Simulation summary

compound & symmetry & system & measured & functional & remark & result \\
\hline
Y3Cu2PdIn3 & P-62m, No. 189 & - & - & HISS & - & K_0 85 GPa \\
4H-silver & P6_3/mmc, No. 194 & uniaxially strained by -1.2% along [11-20] & - & MACE-MPA-0 (machine-learned potential) & - & strain energy 0.657 meV per atom; σ (uniaxial, tension positive) -1.012 GPa \\
stannite BeCu2SnSe4 & I-42m, No. 121 & - & - & PET-OMAD-S (machine-learned potential) & - & κ_l,avg (300 K) 7.046 W m⁻¹ K⁻¹; κ_L perpendicular to c at 300 K 7.303 W m⁻¹ K⁻¹; c-axis lattice thermal conductivity at 300 K 6.532 W m⁻¹ K⁻¹; orientation-averaged phonon thermal conductivity at 300 K for isotopically pure material 7.205 W m⁻¹ K⁻¹ \\
PdTeSe & P3m1, No. 156 & - & - & HSE06 & - & computed bandgap energy 0.00 eV \\
NbVO5 & Pnma, No. 62 & - & - & HSE06 & - & computed direct gap E_g,dir 3.404 eV \\
CsKNa2S2 & P4mm & - & - & PBEsol & without LO-TO splitting & highest phonon wavenumber at q = 0 (without LO–TO splitting) 228 cm^-1 \\
Ti6C & Cmmm, No. 65 & - & - & HSE06 & - & atomic volume 15.5 Å^3/atom \\
ZnNi2AuN & P4/mmm & - & - & HSE06 & - & density of states N(E) averaged over approximately E_F ± 0.2 eV 0.325 states/eV per atom \\
BaPt2Ga2 & I4/mmm & - & - & PBEsol & - & density of states N(E) averaged over approximately E_F ± 0.2 eV 0.550 states/eV per atom; isotropically averaged Drude plasma energy 5.397 eV; ω_p (basal plane) 6.023 eV; bare c-axis plasma frequency ω_p,c 3.850 eV; product of resistivity and electron mean free path, averaged over directions 11.48 10⁻¹⁶ Ω m²; in-plane ρλ product 9.264 10⁻¹⁶ Ω m² \\
Pt2IrSi3 & P4/mmm, No. 123 & - & - & r²SCAN-L & - & E_form -0.06 eV/atom \\
LaPd4In2 & I4/mmm, No. 139 & - & - & AM05 & - & density of states N(E) averaged over approximately E_F ± 0.2 eV 0.465 states/eV per atom \\
BeZnS2 & P-4m2, No. 115 & - & - & PBEsol & - & C13 67.51 GPa; C33 133.6 GPa; C44 60.65 GPa; Hill-averaged Poisson ratio 0.275; polycrystalline longitudinal sound velocity 6.580 km s⁻¹; aggregate shear-wave velocity V_S 3.667 km s⁻¹ \\
Ti3NbN4 & I4/mmm, No. 139 & - & - & PBEsol & - & C33 679.8 GPa; C44 150.3 GPa; Hill-averaged Poisson ratio 0.243; polycrystalline longitudinal sound velocity 9.477 km s⁻¹; aggregate shear-wave velocity V_S 5.519 km s⁻¹; Debye temperature from elastic constants 856.9 K \\
ordered Sn0.125Ge0.625Si0.25 & R3m, No. 160 & - & - & HSE06 & - & atomic volume 23.6 Å^3/atom \\
HgMoO4 (mercury(II) molybdate) & C2/c, No. 15 & (100) biaxial strain, ε = -1.2% & unstrained HgMoO4 (C2/c): volume = 13.58 Å³/atom (diffraction) & r²SCAN+SOC & - & atomic volume 13.6 Å^3/atom \\
CaMgAu2Sn & I-4m2, No. 119 & - & - & HSE06 & - & K_0 65 GPa \\
CePdAs & P6_3/mmc, No. 194 & - & - & PET-OMat-S (machine-learned potential) & - & lowest q = 0 optical phonon frequency ν_opt (minus sign if imaginary) 31.86 cm^-1 \\
NaMoCl6 & R-3, No. 148 & uniaxially strained by +2% along [0001] & - & LDA & - & magnetic moment 0.13 μ_B/atom \\
WSi & P4/nmm & +1% uniaxial strain along [100] & - & PBEsol & without LO-TO splitting & highest phonon wavenumber at q = 0 (without LO–TO splitting) 383 cm^-1 \\
ZrPd2Cu & I4/mmm, No. 139 & at the lattice parameters of ZrPd2Au & - & HISS & - & density of states N(E) averaged over approximately E_F ± 0.2 eV 0.351 states/eV per atom; mean Fermi speed 6.004 10⁵ m/s \\
BeCdGeS3O & P1 & - & - & r2SCAN & - & lowest q = 0 optical phonon frequency ν_opt (minus sign if imaginary) 82.57 cm^-1; average high-frequency dielectric constant 5.184; static refractive index n(0) averaged over directions 2.277 \\
W2IrPt & Pmm2, No. 25 & - & - & r²SCAN+SOC & - & density of states N(E) averaged over approximately E_F ± 0.2 eV 0.454 states/eV per atom; mean Fermi speed 5.520 10⁵ m/s \\
Pt2Mo-type MoNi2 & - & - & - & PET-OMAD-S (machine-learned potential) & without LO-TO splitting & highest phonon wavenumber at q = 0 (without LO–TO splitting) 250 cm^-1 \\
Cu2ZnGa2Se5 & Cm, No. 8 & - & - & r2SCAN & doubtful: the gap is so narrow that the bands may be inverted & average electron effective mass 0.07 m0 \\
GaAl2NP2 & Imm2, No. 44 & at 6 GPa & - & HSE06 & - & computed direct gap E_g,dir 1.295 eV \\
Ta3Nb5Au2 & Amm2 & at 8 GPa & - & r2SCAN & - & computed bandgap energy 0.00 eV \\
CaFeO2 & C2/m, No. 12 & - & CaFeO2 (P4/mmm): volume = 12.69 Å³/atom (diffraction) & HSE06 & - & atomic volume 12.5 Å^3/atom \\
InTaO4 (indium tantalate) & C2/m, No. 12 & - & InTaO4 (P2/c): highest zone-centre phonon = 829 cm⁻¹ (powder, Raman scattering) & r²SCAN+D3(BJ) & without LO-TO splitting & highest phonon wavenumber at q = 0 (without LO–TO splitting) 917 cm^-1 \\
La2TiNbGe2 & P-4m2, No. 115 & - & - & HSE06 & without LO-TO splitting & highest phonon wavenumber at q = 0 (without LO–TO splitting) 268 cm^-1 \\
Mg3Y2La & P4/mmm & - & - & PBEsol & - & C33 51.52 GPa; C44 39.87 GPa; Hill-averaged Poisson ratio 0.277 \\
Ca2H2BrI & P4mm, No. 99 & - & - & PET-MAD-S 1.6+D3(BJ) (machine-learned potential) & - & arithmetic mean of the Voigt and Reuss shear moduli 21.83 GPa; Young's modulus E in the Hill approximation 53.18 GPa; C11 81.66 GPa; C12 11.97 GPa; C13 20.16 GPa; C33 34.15 GPa \\
Zr3TaC & Pm-3m, No. 221 & - & - & HISS & - & computed bandgap energy 0.00 eV \\